Simulation summary

DFT-PBEsol run on (001)-oriented C11b Hf2Cu surface, 22.3 Å thick film finished: work function = 4.0 eV
revPBE run on ordered Al0.25Ga0.75Sb [P-43m] finished: E_mix (ref. GaSb and AlSb, both F-43m) = 2.777 meV atom⁻¹
r²SCAN+rVV10 run on NbSSe, atomically thin sheet finished: mean density of states in a window of roughly ±0.4 eV centred on E_F = 0.694 states/eV per atom
revPBE run on HfSiC2 [R3m], with +2.25% equibiaxial strain parallel to (0001) in the ordered crystal's frame finished: calculated max. energy gap near E_F = 1.347 eV, calculated electronic gap between occupied and empty levels = 1.347 eV
DFT-PBEsol run on diamond cubic silicon [Fd-3m] finished: calculated max. energy gap near E_F = 0.465 eV, calculated electronic gap between occupied and empty levels = 0.465 eV; vs observed: band gap 1.12 eV (diamond cubic, 300 K, absorptance spectroscopy with Tauc analysis)
rev-vdW-DF2 run on TlGaSeTe [R3m], atomically thin sheet, 1 monolayer (remark: doubtful) finished: CBM depth below vacuum = 5.1 eV
DFT-PBEsol run on (100)-oriented γ-TiCu surface [P4/nmm], 7.8 Å thick film finished: mean density of states in a window of roughly ±0.2 eV centred on E_F = 0.998 states/eV per atom
DFT (r2SCAN) run on niobium disulphide (NbS2), neutral antisite niobium on the sulfur sublattice in a sheet, 36 atoms/cell (remark: doubtful) finished: work function = 5.3 eV
PET-OMat-S (machine-learned potential) run on Li2MgBi [P4/mmm], substitutional lead impurity at the bismuth site, 1 out of 8 finished: substitution energy E_sub = 0.5 eV
DFT-PBEsol run on (11-20)-oriented NbWMo surface [P3m1], 4.5 Å thick film finished: specific surface energy = 3.0 J/m²
PET-OMat-S+D3(BJ) (machine-learned potential) run on YTaBr7Cl [P1] finished: V/N = 32 Å3/atom
PBE+D3(BJ) run on vanadium(III) chloride (VCl3) [R-3], atomically thin sheet, 2 ML finished: cleavage energy E_cl = 0.2 J/m²
DFT-PBE run on (11-20)-oriented ordered Cd0.5Zn0.5Se surface [R3m], 8.4 Å thick film finished: E_vac − E_VBM = 5.7 eV
DFT-PBE run on monoclinic lanthanum tantalate, neutral tantalum vacancy, 24 atoms/cell finished: calculated max. energy gap near E_F = 2.466 eV, calculated electronic gap between occupied and empty levels = 0.885 eV
DFT-PBEsol run on IrPd2NiGe2 [P4/nmm] finished: lattice parameter along the a axis = 3.716 angstrom, cell length c = 12.51 angstrom, calculated density = 11.71 g/cm³, ⟨d_NN⟩ = 2.418 angstrom, separation of the closest pair of atoms = 2.363 angstrom
DFT (r2SCAN) run on zinc tin nitride (ZnSnN2) [P3m1], (11-20)-oriented surface, 5.1 Å thick film finished: E_vac − E_VBM = 5.5 eV
DFT (LDA) run on (11-20)-oriented ordered Hg0.5Zn0.5Te surface [R3m], 4.4 Å thick film finished: E_vac − E_VBM = 5.3 eV
MACE-MPA-0 (machine-learned potential) run on TiNbAl6 [C2/m], neutral Nb-on-Al antisite (next to 8 Al, 3 Nb and 1 Ti), 24-atom cell, from the pure elements finished: ΔE_f = 1.4 eV
DFT (LDA) run on LiC6 [P6/mmm], substitutional boron impurity at the carbon site, 2.78% B doping finished: mean density of states in a window of roughly ±0.4 eV centred on E_F = 0.160 states/eV per atom
DFT-PBE run on ordered Mg0.5Zn0.5O [Cmmm], neutral magnesium vacancy, 32 atoms/cell finished: M_tot per cell = 2 μB, maximum local spin moment = 0.312 μB
DFT-PBEsol run on aluminium niobate (AlNbO4) [Cmmm] finished: calculated E_gap = 1.4 eV
MS2 run on SnGe2S4O2 [P1] (remark: doubtful: it includes the strain energy of another functional's geometry) finished: heat of formation = -0.7 eV atom⁻¹
DFT-PBEsol run on SnSi9C2 [Cm] finished: mean density of states in a window of roughly ±0.4 eV centred on E_F = 0.128 states/eV per atom
DFT-PBEsol run on ordered Ta0.5Nb0.5, (100)-oriented slab, around 10 Å thick, {100} surface in the parent cubic setting finished: calculated E_gap = 0.0 eV